| Compound | Space group | System | Theory | Remark | Result | expt. |
|---|---|---|---|---|---|---|
| ordered WS1.5Se0.5 | Pm | - | GFN1-xTB (tight binding) | doubtful: it relaxed to a cell whose proportions differ from the given one's by over 8% | volume 17.3 Å³ per atom | - |
| Nb3In | Cmmm | - | r²SCAN | - | volume 18.9 Å³ per atom | Nb3In (Pm-3n): volume = 18.64 Å³/atom (diffraction) |
| FeSi-type PtAl | - | +2.4% uniaxial strain along [111] | HSE | - | volume 14.6 Å³ per atom | - |
| ZnNi2Cu3 | P6/mmm | - | r²SCAN | - | density 8.243 g/cm³; mean distance to the nearest neighbour 2.410 Å; lattice constant a 4.616 Å; lattice constant c 4.077 Å; mean distance from the Zn site to its 6 nearest neighbours 2.665 Å | - |
| BeHgCd2S4 | R3m | on the lattice of BeHgZn2S4 | GGA-PBEsol | without LO-TO splitting | highest zone-center phonon frequency 672 cm⁻¹ | - |
| Sn3TeSeI2 | Cm | - | OFR2 | - | energy of mixing from Sn3Se2I2 and Sn3Te2I2 in the C2/m structure 2.256 meV/atom | - |
| TaNi6Ga | P4/mmm | - | HISS | - | density of states within about 0.2 eV of the Fermi level 0.127 states/eV per atom | - |
| MgCd2C3N6 | C2/m | - | HSE | - | calculated band gap 3.72 eV | - |
| zinc-blende BeTe | - | +6.75% shear strain between [110] and [001] | r²SCAN | - | calculated smallest direct gap 3.253 eV | unstrained BeTe (F-43m): smallest direct gap = 4.2 eV |
| Ba2Lu2O5 | P4/mmm | +3% biaxial strain in the (001) plane | HSE | - | calculated smallest direct gap 3.433 eV | - |
| SrBi2S6 | P-31m | -1% uniaxial strain along [1-100] | GGA-PBEsol | - | lowest optical phonon at the zone centre (negative if imaginary) -25.69 cm⁻¹ | - |
| ZrTiSe4 | P2/m | +3% biaxial strain in the (100) plane, other dimensions held | HSE06+D3(BJ) | without LO-TO splitting | highest zone-center phonon frequency 290 cm⁻¹ | - |